We ran RPA on Sc5Si3 [No. 193] (using the r²SCAN-relaxed structure) and found that its formation energy from the elements is -0.77 eV atom⁻¹. As measured, it has a formation enthalpy of -719.1 kJ/mol (solute-solvent drop calorimetry at 1473 K).

When indium(III) bromide (InBr3) [No. 12] is calculated with PBEsol, the a-axis lattice constant is 6.768 Å, the b-axis length is 11.713 Å, the unit-cell parameter c is 6.922 Å and the lattice angle β is 108.03 degrees. When InBr3 (C2/m) is measured, a = 6.646, b = 11.641, c = 6.633 Å (diffraction, on the paper's own axes).

We ran r²SCAN on tugarinovite (molybdenum dioxide) and found that its spin magnetic moment μ_S on the molybdenum atom is 0.00 μ_B.

When beryllium bromide (BeBr2) [No. 72] is calculated with PBE+D3, the formation energy from the elements is -0.96 eV atom⁻¹. As measured, it has a formation enthalpy of -84.5 kcal/mol (298 K).

We ran revTPSS on rocksalt cesium fluoride and found that its incompressibility is 21 GPa. Experiment gives it a bulk modulus of 25 GPa.

We ran RPBE on CuSe3Br [Pmna] (remark: it relaxed far from the starting structure) and found that its a-axis lattice constant is 14.658 Å, its b-axis length is 5.680 Å and its unit-cell parameter c is 7.577 Å. In experiments on CuSe3Br (Pmna), a = 14.363, b = 4.488, c = 7.696 Å (diffraction, on the paper's own axes).

When chromium gallium carbide (Cr2GaC) [No. 194] is calculated with PBEsol, the a-axis lattice constant is 2.833 Å and the unit-cell parameter c is 12.381 Å. Measurements on Cr2GaC (P63/mmc) find a = 2.885, c = 12.606 Å (295 K, powder XRD).

We ran PBE0 on CsCl-type cesium bromide and found that its θ_D is 127 K. In experiments on CsBr (Pm-3m), the Debye temperature is 136 K (from elastic constants).

We ran r2SCANh on α-AgGaO2 [R-3m] and found that its G_iso is 48.5 GPa, its isotropic Young's modulus is 132 GPa, its ν (polycrystalline) is 0.366, its elastic modulus C11 is 267 GPa, its elastic modulus C12 is 97.2 GPa and its elastic modulus C13 is 81.5 GPa.

We ran r2SCAN+D4 on Cs2W3O9(TeO3) [P63] and found that its incompressibility is 60 GPa.

We ran RPBE on BiSeI [Pnma] (remark: it relaxed far from the starting structure) and found that its a-axis lattice constant is 11.530 Å, its b-axis length is 4.399 Å and its unit-cell parameter c is 12.675 Å. Experiment gives it a = 8.707, b = 4.22, c = 10.584 Å (on the paper's own axes).

When rhodochrosite (manganese carbonate) [No. 167] is calculated with r2SCANh, the G_iso is 48.6 GPa, the isotropic Young's modulus is 128 GPa, the ν (polycrystalline) is 0.314, the elastic modulus C11 is 224 GPa, the elastic modulus C12 is 95.6 GPa and the elastic modulus C13 is 77.4 GPa. Experiment gives it a C11 of 224 GPa (Brillouin scattering), a C12 of 93 GPa (Brillouin scattering) and a C13 of 76 GPa (Brillouin scattering).

We ran r2SCAN0 on Heusler SnTiRu2 [No. 225] and found that its a-axis lattice constant is 6.203 Å.

We ran r2SCANh on LiGdF4 [I41/a] (remark: in its own antiferromagnetic order) and found that its magnetic moment per atom is 0.00 μB per atom.

When cubic RbBH4 [F-43m] is calculated with HSEsol, the cell volume per atom is 13.5 Å³/atom.

We ran LDA on calcium gallate (CaGa2O4) [No. 33] and found that its optical permittivity ε_opt is 3.59.